First-principles data

At the an estimate of Ce³⁺'s light (PBEsol ΔSCF and a learned potential's force constants) level, LuLiO2 (I41/amd, tetragonal) shows an estimated Stokes shift of Ce³⁺ of 0.39 eV and an estimated width of each of Ce³⁺'s two emission bands at 300 K of 256 meV.
At the an estimate of Ce³⁺'s light (PBEsol ΔSCF and a learned potential's force constants) level, M-type TaLuO4 shows an estimated Stokes shift of Ce³⁺ of 0.37 eV and an estimated width of each of Ce³⁺'s two emission bands at 300 K of 273 meV.